First-principles data

At the HSE06+D3(BJ) level, SnZnS$_{2}$ (space group No. 156) shows a calculated direct band gap of 0.777 eV.
According to HSEsol, Ga$_{3}$AlSe$_{2}$S$_{2}$ (space group No. 156) (+1.2% uniaxial strain along [1-100]) has a calculated direct band gap of 2.344 eV.
According to HSE06, CdHgZnSe$_{3}$ (space group No. 156) has a calculated direct band gap of 0.642 eV.
According to DD-PBE0, C5H3Cl2N (space group Fmm2) has a calculated direct band gap of 6.707 eV.
According to HSE06+D3(BJ), SnS$_{2}$ (space group No. 166) (at 2 GPa) has a calculated direct band gap of 2.476 eV. When SnS2 (P-3m1) at ambient pressure is measured, the smallest direct gap is 2.88 eV (optical measurement).
According to HSE06, Tl$_{2}$Rb$_{2}$TeSe (space group No. 15) has a calculated direct band gap of 1.274 eV.
At the HSE06+D3(BJ) level, C$_{4}$H$_{6}$AuF$_{6}$N$_{2}$P (space group No. 205) (+2% uniaxial strain along [110], other dimensions held) (remark: doubtful: the cells may differ in a second way, such as a distortion that only some of them made, so their differences needn't come from the stated change) shows a calculated direct band gap of 5.944 eV.
According to GW (G0W0@PBE), ZrGeO$_{4}$ (space group No. 119) has a calculated direct band gap of 5.428 eV.
At the r²SCAN+rVV10 level, orthorhombic GeSe (+0.75% uniaxial strain along [010]) shows a calculated direct band gap of 1.065 eV. Experimentally, unstrained GeSe (Pnma) has a smallest direct gap of 1.15 eV (single crystal, room-temperature absorption).
According to rev-vdW-DF2, Bi$_{2}$OS$_{2}$ (space group No. 129) (-2.25% biaxial strain in the (001) plane) has a calculated direct band gap of 0.954 eV. Experiment gives unstrained Bi2OS2 (tetragonal layered, CeOBiS2 type, P4/nmm) a band gap of 0.99 eV (powder, diffuse reflectance).
According to HSE06, Sn4SO7 (space group R3) (+1.5% shear strain between [0001] and [1-100]) has a calculated direct band gap of 1.704 eV, a strain energy E$_{s}$ of 0.754 meV/atom and a shear stress of 1.330 GPa.
At the r²SCAN level, Pb$_{3}$Sn$_{3}$S$_{2}$Se$_{4}$ (space group No. 164) (remark: doubtful: the gap is so narrow that the bands may be crossed or inverted) shows a calculated direct band gap of 0.064 eV.